Calculated properties

Within r2SCAN, β-WB (space group Cmcm) is found to have a cell volume per atom of 10.3 A^3/atom. Measurements on WB (I41/amd) find a volume of 10.27 Å³/atom (diffraction).

CsAuS2 (space group P4/mbm) was studied in HSEsol, where its calculated minimum vertical band gap equals 2.441 eV.